Calculated properties

| crystal | space group | case | method | remark | result | expt. |
|---|---|---|---|---|---|---|
| SrCu$_{2}$Te$_{2}$ | P$\bar{3}$m1, #164 | - | HSE06 | - | computed minimum direct band gap 1.985 eV | - |
| Cu3Au-type Pt$_{3}$Pb | - | - | HISS | - | average DOS within approximately ±0.2 eV of the Fermi level 0.215 states/eV per atom; mean Fermi speed 3.719 10⁵ m/s | - |
| NaCl-type strontium oxide | - | (001) in-plane biaxial strain of -1.6% | r²SCAN+D3(BJ)-ATM | - | strain energy E$_{s}$ 6.218 meV atom⁻¹; mean biaxial stress (tension positive) -3.813 GPa | - |
| Al$_{3}$PAsSb | Cm, #8 | - | r2SCAN | - | volume 24.1 A^3/atom | - |
| Cu$_{2}$HgGeTeS$_{2}$Se | Cm, #8 | - | r2SCAN | - | highest Γ-point phonon frequency of the simulation cell 325.2 cm-1; E$_{mix}$ (ref. Cu$_{2}$HgGeS$_{3}$Se and Cu$_{2}$HgGeTe$_{3}$Se, both Cm) 25.10 meV atom⁻¹ | - |
| Pt$_{5}$Rh | P$\bar{6}$2m, #189 | - | HSE06 | - | volume 15.0 A^3/atom | - |
| Al4BSb5 | Imm2 | - | PBEsol | - | v$_{L}$ (polycrystal) 4.782 km s⁻¹; speed of sound (shear waves, polycrystal) 2.711 km s⁻¹; θ$_{D}$^el 300.5 K | - |
| Cu$_{2}$CrInO$_{4}$ | C2/m, #12 | - | PET-OMat-S (machine-learned potential) | not the ground state | volume 12.8 A^3/atom | - |
| ordered Hg$_{0.4}$Zn$_{0.6}$S | R3m, #160 | - | SevenNet-l3i5 (machine-learned potential) | - | ΔH$_{f}$ -0.50 eV atom⁻¹ | - |
| Au5SiP | P4/mmm | - | PET-OMat-S (machine-learned potential) | without LO-TO splitting | maximum zone-center phonon frequency (no LO-TO splitting) 202 cm-1 | - |
| 2H-tungsten diselenide | - | ε_[11$\bar{2}$0] = +1%, uniaxial | HSEsol | - | computed E$_{gap}$ 1.42 eV | unstrained WSe2 (layered bulk crystal, P63/mmc): band gap 1.32 eV (scanning tunnelling spectroscopy) |
| InSnSb | P3m1, #156 | - | HSE06 | - | volume 29.5 A^3/atom | - |